Simulation summary

Within DFT-HSE06, monoclinic ZrSe<sub>3</sub> (zirconium triselenide) (P2<sub>1</sub>/m) is found to have a calculated least direct gap of 1.38 eV and a calculated band gap with spin-orbit coupling of 0.95 eV. As measured, it has an optical gap of 1.25 eV (ZrSe3 type).

smithsonite (zinc(II) carbonate) (R-3c) was studied in DFT-HSE06, where its calculated least direct gap equals 6.84 eV.

Within DFT-HSE06, monoclinic Al1 Ca3 N3 (P2<sub>1</sub>/c) is found to have a calculated least direct gap of 3.77 eV.

t-sodium tetrathiophosphate was studied in DFT-HSE06, where its calculated least direct gap equals 3.33 eV. Experimentally, it has a band gap of 4.05 eV (powder, UV-vis diffuse reflectance).